r2SCAN+U predicts that vanadium monoxide (VO) (P6₃/mmc) has a shear modulus of 107 GPa and an E-modulus of 269 GPa.

DFT (r2SCAN) gives β-magnesium silver antimonide a shear modulus of 18 GPa and an E-modulus of 49 GPa. Measurements on MgAgSb (I-4c2) find a Young's modulus of 55 GPa (polycrystal, nanostructure, indentation).

r2SCAN+rVV10 predicts that Sb(BO3)(TeO3) (P31c) has a shear modulus of 48 GPa and an E-modulus of 117 GPa.

r2SCAN+rVV10 predicts that NaYSnTe3 (Imm2) has a shear modulus of 22.1 GPa and an E-modulus of 55.5 GPa.

DFT (r2SCAN) gives ZrNb₇ (Im3̄m) a shear modulus of 24 GPa and an E-modulus of 67 GPa.

DFT (r2SCAN) predicts that AlSbO4 (Cmm2) has a shear modulus of 130 GPa and an E-modulus of 328 GPa.

DFT (r2SCAN) predicts that cubic perovskite SrNbO3 (Pm-3m) has a shear modulus of 90 GPa and an E-modulus of 233 GPa.

DFT (r2SCAN) gives BaPb₂ (P3̄m1) a shear modulus of 17 GPa and an E-modulus of 43 GPa.

DFT (PBEsol) predicts that Sc₃Pd₂AuSiSb₂ (Imm2) has a shear modulus of 50 GPa and an E-modulus of 131 GPa.

r2SCAN+D4 gives YCAt (C2/m) a shear modulus of 14 GPa and an E-modulus of 36 GPa.

r2SCAN+rVV10 predicts that BaSr2Pt3H12 (C2/c) has a shear modulus of 18 GPa and an E-modulus of 48 GPa.

DFT (r2SCAN) predicts that Fe8OsBe6Si9 (Cmmm) has a shear modulus of 174 GPa and an E-modulus of 418 GPa.

r2SCAN+U predicts that GaVO4 (P3121) has a shear modulus of 15 GPa and an E-modulus of 34 GPa.

r2SCAN+rVV10 gives Sb2S5 (P21) a shear modulus of 6 GPa and an E-modulus of 15 GPa.

DFT (r2SCAN) gives Co2Pt (Cmcm) a shear modulus of 93 GPa and an E-modulus of 246 GPa.

DFT (PBEsol) predicts that Zr₄N₃ (P6₃/mmc) has a shear modulus of 117 GPa and an E-modulus of 294 GPa.